Benchmark for B20 MnSi (P213)

Bulk modulus: calculated: DFT-PBE 206.8 GPa; MACE-MPA-0 (machine-learned potential) 168.2 GPa; PET-OMat-S (machine-learned potential) 155 GPa; DFT-PBEsol 215 GPa; DFT-r2SCAN 189 GPa; r2SCAN+rVV10 194 GPa | lab: 164 GPa; 167 GPa (X-ray diffraction in a diamond anvil cell)